First-principles data

MN15-L predicts that Sc2ZrAg3 in P4/mmm, tetragonal has a DOS within ~0.2 eV of E_F of 1.020 states/eV per atom.

PBEsol predicts that GaAl2P3 in P3m1, trigonal (-1.2% biaxial strain in the (0001) plane) has a calculated direct gap E_g,dir of 2.170 eV.

PET-OMAD-S (machine-learned potential) gives Hf4PtPd in P4/mmm, tetragonal a C44 of 81.80 GPa, an isotropic Poisson ratio (VRH) of 0.339, an isotropic aggregate V_P of 3.718 km/s, a polycrystalline transverse sound velocity of 1.833 km/s and an elastic-constant Debye temperature T_D of 230.2 K.

PBEsol predicts that Mg3Zn4O7 in R3m, rhombohedral has an elastic-constant Debye temperature T_D of 451.1 K.

r2SCAN+D4 predicts that Ca6SeS4 in C2/m, monoclinic has a V/N of 25.3 A^3/atom.

PBEsol gives CN in Pnnm, orthorhombic (+0.5% biaxial strain in the (010) plane) (remark: without LO-TO splitting) a highest phonon wavenumber at q = 0 (without LO–TO splitting) of 1313 cm-1. In the lab, unstrained CN (Pbca) shows a highest zone-centre phonon of 2340 cm⁻¹ (20 K, Raman spectroscopy).

r²SCAN predicts that MgSb2C2 in P-3m1, trigonal has a ΔE_f of 0.55 eV per atom.

PBEsol gives chalcopyrite magnesium germanium phosphide (+0.75% shear strain between [100] and [001]) a lowest optical phonon frequency at Γ (imaginary shown as negative) of 99.19 cm-1.

vdW-DF predicts that B3PAsSb in Imm2, orthorhombic has an electron band mass of 0.40 mₑ.

HSE06 gives In4AlGaN6 in Pm, monoclinic (+2% uniaxial strain along [100], other dimensions held) a calculated band gap of 1.14 eV.

r²SCAN predicts that BaMgGaSn2 in I-4m2, tetragonal has a ΔE_f of -0.46 eV per atom.

r2SCAN+SOC gives ordered IrIn0.5Ga0.5 in P4/mmm, tetragonal a DOS within ~0.2 eV of E_F of 0.295 states/eV per atom.

LDA gives Sn2Si2Ge3C in Cmm2, orthorhombic a V/N of 20.3 A^3/atom.

MS-B86bl gives HfFeGa5 in P4/mmm, tetragonal (-3.6% uniaxial strain along [100]) a V/N of 15.5 A^3/atom.

WC predicts that PbGe4SSe4 in R3m, rhombohedral (remark: doubtful: it includes the strain energy of another functional's geometry) has a ΔE_f of -0.34 eV per atom.

EAM (force field) gives Fe2Pt3Co in C2/m a V/N of 12.8 A^3/atom.

HISS gives Au2HgGeTeSSe2 in P1 (remark: doubtful: it relaxed to a cell whose proportions differ from the given one's by over 8%) an electron band mass of 0.32 mₑ.

PBEsol predicts that CdLaCuGa2 in I-4m2, tetragonal has a bulk modulus B_0 of 84 GPa.

PBEsol predicts that ordered Sc0.5In0.25Al0.25N in P3m1, trigonal has a lowest optical phonon frequency at Γ (imaginary shown as negative) of 84.73 cm-1, a mean high-frequency relative permittivity of 6.431 and a n_∞ (orientational average) of 2.536.

HSE06 gives FeZn5 in R32 (remark: not the ground state) a net spin moment of 0.46 μB per atom.

PBEsol gives LaPtSiN in P4/nmm, tetragonal a bulk resistivity at room temperature of 31.2 uOhm cm.

rVV10 gives PtO2 (platinum dioxide) in R-3m, rhombohedral a V/N of 12.4 A^3/atom.

PBEsol gives Cs4Ca2MgZnAs4 in I-42m a V/N of 31.8 A^3/atom.

mBJ predicts that CuAu-type copper indium diselenide has a calculated direct gap E_g,dir of 0.348 eV. Measurements on CuInSe2 (chalcopyrite, I-42d) find a band gap of 0.99 eV.

PBEsol predicts that Ag2GaBO4 in I-4, tetragonal has a lowest optical phonon frequency at Γ (imaginary shown as negative) of 54.74 cm-1.

HSE06 predicts that HfRh2Cu in P4/mmm has a V/N of 14.6 A^3/atom.

HSE06 gives Hf4AgCu in P4/mmm, tetragonal a lowest optical phonon frequency at Γ (imaginary shown as negative) of 54.26 cm-1.

PBEsol gives CoIrGe2 in Pmn2_1, orthorhombic (-1% uniaxial strain along [010]) a V/N of 14.2 A^3/atom.

r²SCAN predicts that KRhTe2 in R-3m, rhombohedral (remark: doubtful) has a reciprocal of the direction-averaged inverse hole effective mass of 0.644 mₑ.

LDA predicts that InSi3C3N in Pm (remark: doubtful: it includes the strain energy of another functional's geometry) has a ΔE_f of -0.23 eV per atom.

r²SCAN gives WRu3 in Pm-3m, cubic a V/N of 14.1 A^3/atom.

PET-OMAD-S+D3(BJ) (machine-learned potential) gives Ca3NSb in Pm-3m, cubic (at 3 GPa) a V/N of 20.3 A^3/atom. In experiments on Ca3NSb (Pm-3m) at ambient pressure, the volume is 22.87 Å³/atom (diffraction).